MgZn2O3 (space group Cmc2_1) by PBE → lattice constant a 3.296 Å, lattice constant b 17.03 Å, lattice constant c 5.249 Å, density 4.578 g/cm³, mean distance to the nearest neighbour 1.991 Å, mean distance from Mg to its 4 nearest neighbours 1.986 Å
NbWGe2Si2 (space group C2/m) by r2SCAN → lattice constant a 8.765 Å, lattice constant b 3.297 Å, lattice constant c 6.615 Å, density 8.950 g/cm³, mean distance to the nearest neighbour 2.668 Å, β of the conventional cell 111.8 °
Al4Se3S (space group P3m1), Sn substituting for Al (site 1 of 4), 1 in 16 by PBE+D3(BJ) → lattice constant a 3.705 Å, lattice constant c 16.11 Å, mean distance from the doped site to its 4 nearest neighbours 2.590 Å, change in volume per atom 0.828 %
ordered Ge0.5Sn0.5O2 (space group Cmmm), Sb_Ge, 1/4 substitution by r2SCAN → lattice constant a 6.548 Å, lattice constant b 6.624 Å, lattice constant c 3.103 Å, mean distance from the doped site to its 6 nearest neighbours 2.040 Å, change in volume per atom 5.130 %
cristobalite-type BPO4 (space group I-4) by PBEsol → lattice constant a 4.385 Å, lattice constant c 6.674 Å [measured: a = 4.34, c = 6.65 Å (tetragonal, ordered low-cristobalite superstructure, 293 K, powder X-ray diffraction with LaB6 standard)]
HfMoN2 (space group P-6m2), C_N, C doping level: 5.56% by PBE → lattice constant a 3.007 Å, lattice constant c 5.561 Å, mean distance from the doped site to its 6 nearest neighbours 2.211 Å, change in volume per atom 0.173 %
YAlPAs (space group Pmm2) by r2SCAN → lattice constant a 4.109 Å, lattice constant b 4.184 Å, lattice constant c 6.220 Å
YIn2AlO6 (space group R3) by PBEsol → lattice constant a 5.415 Å, lattice constant c 13.90 Å
4H-germanium (space group P6_3/mmc) by PBE → lattice constant a 4.077 Å, lattice constant c 13.33 Å [measured: a = 3.99, c = 13.107 Å (4-layer polytype, powder X-ray diffraction refinement)]
Mg3Sn (space group P63/mmc) by PBE → lattice constant a 6.346 Å, lattice constant c 5.235 Å, density 3.486 g/cm³, mean distance to the nearest neighbour 3.158 Å, mean distance from Sn to its 12 nearest neighbours 3.187 Å
ordered Ge0.125Si0.875 (space group Cm), Al_Si (site 4 of 7), Al doping level: 2.38% by r2SCAN → lattice constant a 12.84 Å, lattice constant b 3.874 Å, lattice constant c 6.713 Å, mean distance from the doped site to its 4 nearest neighbours 2.432 Å, change in volume per atom 0.556 %
CoSbS (cobalt antimony sulfide) (space group P2_13), Cl_S, 1/16 substitution by PBEsol → lattice constant a 5.766 Å, mean distance from the doped site to its 4 nearest neighbours 2.439 Å, change in volume per atom 0.516 %
Sr2RuHfO6 (space group I4/m), F substituting for O (4-fold site), 8.33% F by LDA → lattice constant a 5.584 Å, lattice constant c 7.998 Å, mean distance from the doped site to its 2 nearest neighbours 2.120 Å, change in volume per atom 0.942 %
GaAlO3 (space group R32), Ge_Ga, Ge doping level: 25% by PBEsol → lattice constant a 4.936 Å, lattice constant c 13.31 Å, mean distance from the doped site to its 6 nearest neighbours 2.084 Å, change in volume per atom 2.363 %
Hf5NbCN5 (space group P3m1), Zr_Hf (site 4 of 5), 1/15 substitution by PBE → lattice constant a 3.221 Å, lattice constant c 15.71 Å, mean distance from the doped site to its 6 nearest neighbours 2.307 Å, change in volume per atom 0.179 %
WMoN2 (space group P3m1), Mn substituting for Mo (site 2 of 2), 1 in 8 by PBEsol → lattice constant a 2.831 Å, lattice constant c 11.39 Å, mean distance from the doped site to its 6 nearest neighbours 2.205 Å, change in volume per atom -0.514 %
hcp nickel, Cu_Ni, Cu doping level: 2.78% by PBEsol → lattice constant a 2.449 Å, lattice constant c 4.021 Å, mean distance from the doped site to its 12 nearest neighbours 2.463 Å, change in volume per atom 0.303 %
CrCo2Al (space group Fm-3m), Mo substituting for Cr, 1 in 8 by PBEsol → lattice constant a 5.664 Å, mean distance from the doped site to its 8 nearest neighbours 2.456 Å, change in volume per atom 1.441 %
delta′-dititanium nitride, C_N, C doping level: 25% by PBEsol → lattice constant a 4.131 Å, lattice constant c 8.793 Å, mean distance from the doped site to its 6 nearest neighbours 2.072 Å, change in volume per atom 1.425 %
Cu3AsSe4 (space group I-42m) by PBE → lattice constant a 5.638 Å, lattice constant c 11.19 Å [measured: a = 5.57, c = 10.957 Å (tetragonal, sphalerite-like)]
Fe (space group Fm-3m), Ni substituting for Fe, 1 in 27 by PBEsol (remark: doubtful) → lattice constant a 3.405 Å, mean distance from the doped site to its 12 nearest neighbours 2.431 Å, change in volume per atom 0.170 %
GeSc2SeTe3 (space group Imm2) by PBE → lattice constant a 5.812 Å, lattice constant b 5.890 Å, lattice constant c 11.50 Å, density 5.267 g/cm³, mean distance to the nearest neighbour 2.783 Å, shortest distance between two atoms 2.582 Å
SrAuSi3 (space group I4mm) by r2SCAN → lattice constant a 4.409 Å, lattice constant c 9.980 Å, density 6.316 g/cm³, mean distance to the nearest neighbour 2.673 Å, shortest distance between two atoms 2.521 Å [measured: a = 4.409, c = 9.947 Å]
MgCd2ZnTe4 (space group I-4) by PBEsol → lattice constant a 6.365 Å, lattice constant c 12.75 Å, density 5.305 g/cm³, mean distance to the nearest neighbour 2.698 Å, mean distance from Te to its 4 nearest neighbours 2.759 Å
CuAl2-type Ta2Ni, Co_Ni, Co doping level: 12.5% by PBEsol → lattice constant a 6.148 Å, lattice constant c 4.825 Å, mean distance from the doped site to its 10 nearest neighbours 2.561 Å, change in volume per atom -0.106 %
AuGaAl (space group I-4m2), Ag_Au, biaxial ε∥ = +4.5% on (001), 12.5% Ag by PBEsol → lattice constant a 4.450 Å, lattice constant c 5.691 Å, mean distance from the doped site to its 8 nearest neighbours 2.652 Å, change in volume per atom 0.244 %
B2 AlRu (space group Pm-3m), Sc_Al, Sc doping level: 3.7% by PBEsol → lattice constant a 2.984 Å, mean distance from the doped site to its 8 nearest neighbours 2.657 Å, change in volume per atom 0.749 %
TaNbP4 (space group Cm) by PBEsol → lattice constant a 8.823 Å, lattice constant b 3.245 Å, lattice constant c 7.479 Å
rock-salt AgCl (space group Fm-3m), Mg substituting for Ag, 1 in 16 by PBE → lattice constant a 5.639 Å, mean distance from the doped site to its 6 nearest neighbours 2.547 Å, change in volume per atom 1.758 %
4H-silicon carbide, B_Si (site 1 of 2), B doping level: 6.25% by PBEsol → lattice constant a 3.057 Å, lattice constant c 10.00 Å, mean distance from the doped site to its 4 nearest neighbours 1.755 Å, change in volume per atom -2.036 %
WSSe (space group P3m1), As_Se (site 2 of 4), As doping level: 8.33% by r2SCAN+D3(BJ) → lattice constant a 3.236 Å, lattice constant c 25.29 Å, mean distance from the doped site to its 3 nearest neighbours 2.521 Å, change in volume per atom -0.506 %
InGaNSb (space group R3m), Cd substituting for Ga, 1 in 7 by PBE → lattice constant a 3.901 Å, lattice constant c 20.55 Å, mean distance from the doped site to its nearest neighbour 2.169 Å, change in volume per atom 0.418 %